Simulation summary

Ca₄PSn in No. 123 by DFT-r2SCAN => shear modulus 24.0 GPa, Young's modulus 59.9 GPa, Poisson's ratio σ 0.25, mass per unit volume 2.78 g cm⁻³, bulk modulus (K) 39.5 GPa, universal anisotropic index 0.65
Ag₂AuCa₃In₃ in No. 189 by DFT-r2SCAN => shear modulus 17.0 GPa, Young's modulus 46.1 GPa, Poisson's ratio σ 0.36, mass per unit volume 6.68 g cm⁻³, bulk modulus (K) 52.3 GPa, universal anisotropic index 5.6
KH in Fm-3m by DFT-r2SCAN => shear modulus 11.2 GPa, Young's modulus 26.7 GPa, Poisson's ratio σ 0.19, mass per unit volume 1.47 g cm⁻³, bulk modulus (K) 14.5 GPa, universal anisotropic index 0.12; vs experiment: density 1.43 g/cm³ (rock salt, X-ray density), bulk modulus 15.6 GPa (powder, high-pressure X-ray diffraction)
ScCuAl2 in Cmcm by DFT-r2SCAN => shear modulus 69.4 GPa, Young's modulus 171 GPa, Poisson's ratio σ 0.23, mass per unit volume 4.15 g cm⁻³, bulk modulus (K) 105 GPa, universal anisotropic index 0.65
Ag5Au in Amm2 by DFT-r2SCAN => shear modulus 28.9 GPa, Young's modulus 79.8 GPa, Poisson's ratio σ 0.38, mass per unit volume 11.7 g cm⁻³, bulk modulus (K) 110 GPa, universal anisotropic index 0.29
MgMn₄S₈ in No. 166 by DFT-r2SCAN => shear modulus 30.4 GPa, Young's modulus 75.3 GPa, Poisson's ratio σ 0.24, mass per unit volume 3.32 g cm⁻³, bulk modulus (K) 45.6 GPa, universal anisotropic index 0.50
Bi2Ga2Al2O9 in Pbam by DFT-r2SCAN => shear modulus 67.6 GPa, Young's modulus 170 GPa, Poisson's ratio σ 0.26, mass per unit volume 6.75 g cm⁻³, bulk modulus (K) 116 GPa, universal anisotropic index 0.42
Ru₃SiV₂ in No. 65 by DFT-r2SCAN => shear modulus 126 GPa, Young's modulus 326 GPa, Poisson's ratio σ 0.29, mass per unit volume 9.20 g cm⁻³, bulk modulus (K) 262 GPa, universal anisotropic index 0.11
Ag₄Ga₂La in No. 65 by DFT-r2SCAN => shear modulus 30.9 GPa, Young's modulus 82.7 GPa, Poisson's ratio σ 0.34, mass per unit volume 8.40 g cm⁻³, bulk modulus (K) 85.5 GPa, universal anisotropic index 0.98
Er6CoBr10 in P-1 by r2SCAN+rVV10 => shear modulus 16.4 GPa, Young's modulus 40.6 GPa, Poisson's ratio σ 0.23, mass per unit volume 6.24 g cm⁻³, bulk modulus (K) 24.5 GPa, universal anisotropic index 0.81
InScTe₃ in No. 36 by r2SCAN+rVV10 => shear modulus 14.4 GPa, Young's modulus 36.5 GPa, Poisson's ratio σ 0.27, mass per unit volume 5.46 g cm⁻³, bulk modulus (K) 24.8 GPa, universal anisotropic index 2.0
As₃La₆Sb₂Te in No. 12 by r2SCAN+rVV10 => shear modulus 38.5 GPa, Young's modulus 96.6 GPa, Poisson's ratio σ 0.25, mass per unit volume 6.22 g cm⁻³, bulk modulus (K) 65.5 GPa, universal anisotropic index 1.3
ordered Cs₀.₅Rb₂.₅Bi in No. 156 by r2SCAN+rVV10 => shear modulus 5.2 GPa, Young's modulus 13.5 GPa, Poisson's ratio σ 0.29, mass per unit volume 3.96 g cm⁻³, bulk modulus (K) 10.7 GPa, universal anisotropic index 0.81
W3MoS8 in P-6m2 by r2SCAN+rVV10 => shear modulus 42.2 GPa, Young's modulus 103 GPa, Poisson's ratio σ 0.21, mass per unit volume 6.91 g cm⁻³, bulk modulus (K) 40.9 GPa, universal anisotropic index 6.1
Heusler Cu2ZrAl in Fm-3m by DFT-r2SCAN => shear modulus 55.3 GPa, Young's modulus 147 GPa, Poisson's ratio σ 0.33, mass per unit volume 6.82 g cm⁻³, bulk modulus (K) 141 GPa, universal anisotropic index 0.56
CrO₉P₃ in No. 188 by r2SCAN+U => shear modulus 22.2 GPa, Young's modulus 59.4 GPa, Poisson's ratio σ 0.34, mass per unit volume 2.72 g cm⁻³, bulk modulus (K) 60.2 GPa, universal anisotropic index 9.9
Al₂CoMnRh₂Ti₂ in No. 115 by DFT-r2SCAN => shear modulus 78.4 GPa, Young's modulus 200 GPa, Poisson's ratio σ 0.27, mass per unit volume 7.06 g cm⁻³, bulk modulus (K) 146 GPa, universal anisotropic index 1.4
In3O3N in R-3m by DFT-r2SCAN => shear modulus 60.1 GPa, Young's modulus 160 GPa, Poisson's ratio σ 0.33, mass per unit volume 7.03 g cm⁻³, bulk modulus (K) 161 GPa, universal anisotropic index 0.59
Ba₂CaSb₄Sn₂ in No. 12 by r2SCAN+rVV10 => shear modulus 12.3 GPa, Young's modulus 32.4 GPa, Poisson's ratio σ 0.32, mass per unit volume 5.67 g cm⁻³, bulk modulus (K) 28.0 GPa, universal anisotropic index 1.4
YScPdCu in F-43m by DFT-r2SCAN => shear modulus 27.5 GPa, Young's modulus 75.1 GPa, Poisson's ratio σ 0.37, mass per unit volume 6.52 g cm⁻³, bulk modulus (K) 94.7 GPa, universal anisotropic index 0.08
Ba₂Co₄Nd₂O₁₁ in No. 10 by r2SCAN+U => shear modulus 76.5 GPa, Young's modulus 195 GPa, Poisson's ratio σ 0.28, mass per unit volume 6.81 g cm⁻³, bulk modulus (K) 144 GPa, universal anisotropic index 0.13
CdZnTe2 in Cm by r2SCAN+rVV10 => shear modulus 18.3 GPa, Young's modulus 48.6 GPa, Poisson's ratio σ 0.33, mass per unit volume 5.76 g cm⁻³, bulk modulus (K) 47.1 GPa, universal anisotropic index 0.82
CaIn₂LaMg₂ in No. 164 by DFT-r2SCAN => shear modulus 30.5 GPa, Young's modulus 72.8 GPa, Poisson's ratio σ 0.19, mass per unit volume 4.54 g cm⁻³, bulk modulus (K) 37.9 GPa, universal anisotropic index 0.73
Au₅GeSn in No. 123 by DFT-r2SCAN => shear modulus 9.5 GPa, Young's modulus 27.7 GPa, Poisson's ratio σ 0.46, mass per unit volume 14.5 g cm⁻³, bulk modulus (K) 106 GPa, universal anisotropic index 3.7